PBE gives rock-salt LaSe (Fm-3m) (remark: without LO-TO splitting) an ω<sub>max</sub>(Γ) of 175 cm-1.
revTPSS gives delafossite AgInO<sub>2</sub> (R-3m) a computed band gap of 0.27 eV. When it is measured, the band gap is 2.1 eV (3-layer polytype, powder, diffuse reflectance).